Mo-Co-Ni compound MoCoNi2 (space group F-43m, No. 216) | DFT-PBEsol | density of states within about 0.2 eV of the Fermi level 1.173 states/eV per atom | mean Fermi velocity 1.810 10⁵ m/s | spin polarisation near the Fermi level 19.94 % | largest spin moment on one atom 0.692 μB
ordered In0.6Al0.4P (space group R3m, No. 160), +1.6% uniaxial strain along [0001] | DFT-PBEsol | mean transverse strain -0.359 %
Ag2Mn2O3 (silver manganese oxide) (space group P4_32_12, No. 96) | PBE+U | magnetic moment 0.00 μB per atom
GeHf3O8 (space group Cmmm) | rSCAN (remark: doubtful: it includes the strain energy of another functional's geometry) | formation energy -3.24 eV per atom
Zr3WRu2Si3 (space group Amm2), +3% biaxial strain in the (001) plane, other dimensions held | DFT-PBE | density of states within about 0.2 eV of the Fermi level 0.431 states/eV per atom | energy relative to the unstrained cell 36.84 meV/atom | mean in-plane stress, positive in tension 11.17 GPa
MgZnO2 (space group P3m1), +2% biaxial strain in the (0001) plane | DFT-PBEsol | electron effective mass 0.24 electron masses
Mo2Ru2CAs3 (space group P3m1, No. 156) | DFT (r2SCAN) | density 9.220 g/cm³ | mean distance to the nearest neighbour 2.401 Å | lattice constant a 3.125 Å | lattice constant c 13.43 Å | mean distance from the As site to its first shell of neighbours 2.522 Å
HfNb3O8 (hafnium niobium oxide) (space group Immm, No. 71) | DFT (r2SCAN) | volume 12.0 Å³ per atom
BaSnF6 (barium tin fluoride) (space group R-3, No. 148) | DFT-PBE (remark: doubtful) | volume 23.1 Å³ per atom
BaSrMn2O6 (barium strontium manganese oxide) (space group P-6m2, No. 187) | PBE0 (remark: not the ground state) | magnetic moment 0.60 μB per atom
HfTiN2 (space group P-3m1), on the lattice of HfMoN2 | WC | density of states within about 0.2 eV of the Fermi level 0.532 states/eV per atom | mean Fermi velocity 4.240 10⁵ m/s
SnSi2O6 (space group C2, No. 5) | PBE0@PBE | computed band gap 5.99 eV
LaLuY2O6 (lanthanum lutetium yttrium oxide) (space group P3m1, No. 156) | HSE06@PBE | computed band gap 5.85 eV
Zr2As2ClBr, two-dimensional structure | DFT (LDA) | formation energy -1.17 eV per atom
Ru2NiAl3 (space group Cmmm), +0.75% biaxial strain in the (001) plane | DFT-PBEsol | energy relative to the unstrained cell 1.619 meV/atom | mean in-plane stress, positive in tension 2.838 GPa
Ca2MnCoO6 (calcium manganese cobalt oxide) (space group P4/mmm, No. 123) | DFT-PBEsol | volume 10.2 Å³ per atom
KMoS2 (space group P-1) | SevenNet-l3i5 (machine-learned potential) (remark: doubtful) | volume 19.9 Å³ per atom
CsPbCl3 (space group R3m), -1% biaxial strain in the (0001) plane | SevenNet-l3i5 (machine-learned potential) (remark: doubtful) | energy relative to the unstrained cell 0.576 meV/atom | mean in-plane stress, positive in tension -0.247 GPa
Sn2ZrS6 (tin zirconium sulfide) (space group P-3m1, No. 164) | GW (G0W0 from PBE) | computed band gap 1.91 eV
HfV3O8 (space group P-4m2) | DFT-PBE (remark: doubtful) | largest spin moment on one atom 1.076 μB
B1 LiH | DFT-PBEsol | volume 7.9 Å³ per atom; vs expt.: volume = 8.45 Å³/atom (diffraction)
Pb2NbRuO6 (lead niobium ruthenium oxide) (space group P4/mmm, No. 123), -2.25% biaxial strain in the (001) plane, other dimensions held | DFT-PBE | magnetic moment 0.11 μB per atom
theta-Al2O3, -1% biaxial strain in the (001) plane | DFT (r2SCAN) | computed smallest direct gap 5.936 eV; vs expt.: unstrained Al2O3 (α, R-3c): band gap = 8.8 eV (300 K)
YReRu2Si2 (space group Cmmm) | DFT-PBE | lattice constant a 5.579 Å | lattice constant b 9.329 Å | lattice constant c 3.782 Å | density 9.000 g/cm³ | mean distance to the nearest neighbour 2.562 Å | shortest distance from Re to its first shell of neighbours 2.484 Å
LuAl3O6 (lutetium aluminum oxide) (space group R3, No. 146), +1.5% biaxial strain in the (11-20) plane | DFT-PBE | computed band gap 4.68 eV
Sc-Ti-Ir compound ScTiIr4 (space group F-43m, No. 216) | DFT-PBEsol | computed band gap 0.00 eV
SnGeSb4Se8 (space group Cm, No. 8), +1.5% biaxial strain in the (010) plane | PET-OMat-S (machine-learned potential) | volume 30.2 Å³ per atom
SrAl2HfO6 (strontium aluminum hafnium oxide) (space group Imm2, No. 44) | DFT-PBE | computed band gap 4.03 eV
MgSnN2 (magnesium tin nitride) (space group P-6m2, No. 187) | PET-OMat-S (machine-learned potential) | lowest optical phonon at the zone centre (negative if imaginary) 203.5 cm⁻¹
ordered MnS0.5Se0.5 (space group C2/m, No. 12) | DFT-PBEsol | shortest distance from S to its first shell of neighbours 2.509 Å | longest distance from S to its first shell of neighbours 2.544 Å
KFeSe2 (space group C2/c), -1% biaxial strain in the (001) plane | SevenNet-l3i5 (machine-learned potential) | volume 27.3 Å³ per atom
Ti3Mo5N8 (titanium molybdenum nitride) (space group Pmm2, No. 25) | DFT (r2SCAN) | density of states within about 0.4 eV of the Fermi level 0.305 states/eV per atom